{"formula": "Na11Ni4Te3O19", "sg": "P1", "xc": "r2SCAN+U", "cell volume per atom [A^3/atom]": 11.5}
{"formula": "CaCu5-type YCu5", "sg": "P6/mmm", "xc": "PBE", "mass per unit volume [g/cm³]": 7.49, "decomposition energy (negative if stable) [meV/atom]": -27, "cohesion energy [eV per atom]": 3.84, "DOS at the Fermi level [per eV per atom]": 0.51}
{"formula": "MnIr2Zn", "sg": "Fm-3m", "xc": "r2SCAN", "mass per unit volume [g/cm³]": 15.43, "cohesion energy [eV per atom]": 5.08, "DOS at the Fermi level [per eV per atom]": 0.529}
{"formula": "RbFe2Cl2F5", "sg": "P4/mbm", "xc": "r2SCAN+rVV10", "calculated bandgap [eV]": 2.53}
{"formula": "Sb2Se3", "sg": "I-43d", "xc": "r2SCAN", "cell volume per atom [A^3/atom]": 35.5, "experiment": "Sb2Se3 (Pnma): volume 27.09 Å³/atom (diffraction)"}
{"formula": "LiCoFe4O8", "sg": "R3m", "xc": "r2SCAN+U", "magnetization M [μB/atom]": 0.43}
{"formula": "Cs2LaGaBr6", "sg": "R-3", "xc": "r2SCAN", "calculated smallest valence-to-conduction band separation at the same k-point [eV]": 3.40}
{"formula": "SrCrO2", "sg": "P4/mmm", "xc": "r2SCAN+U", "maximum local moment m_max [Bohr magnetons]": 2.82, "μ0M [T]": 0.00, "energetic preference for ferromagnetism over the lowest-lying alternative ordering [meV per magnetic atom]": -265}
{"formula": "Li2MgZnP2", "sg": "R3m", "xc": "HSE06", "formation energy from the elements [eV per atom]": -0.74}
{"formula": "Ba2SrPb2O7", "sg": "Cc", "xc": "r2SCAN", "ε∞ (r2SCAN)": 5.27}
{"formula": "Sm(OH)2F", "sg": "Pm", "xc": "vdW-DF-cx", "formation energy from the elements [eV per atom]": -2.49}
{"formula": "ReSbO6", "sg": "Ima2", "xc": "PET-OMAD, Reuss's bound at 300 K (on a structure that the potential relaxed and DFT didn't)", "Reuss bulk modulus at 300 K from a machine-learning interatomic potential [GPa]": 84}
{"formula": "La3SbO3F3", "sg": "R-3m", "xc": "HSE06", "calculated bandgap [eV]": 1.91}
{"formula": "HeSiO2", "sg": "R32", "xc": "PBE0", "calculated smallest valence-to-conduction band separation at the same k-point [eV]": 9.57, "mass per unit volume [g/cm³]": 2.12, "decomposition energy (negative if stable) [meV/atom]": 17}
{"formula": "CsK2YF6", "sg": "F-43m", "xc": "r2SCAN", "magnetization M [μB/atom]": 0.00}
{"formula": "AgYS2", "sg": "I41md", "xc": "PBE", "formation energy from the elements [eV per atom]": -1.33}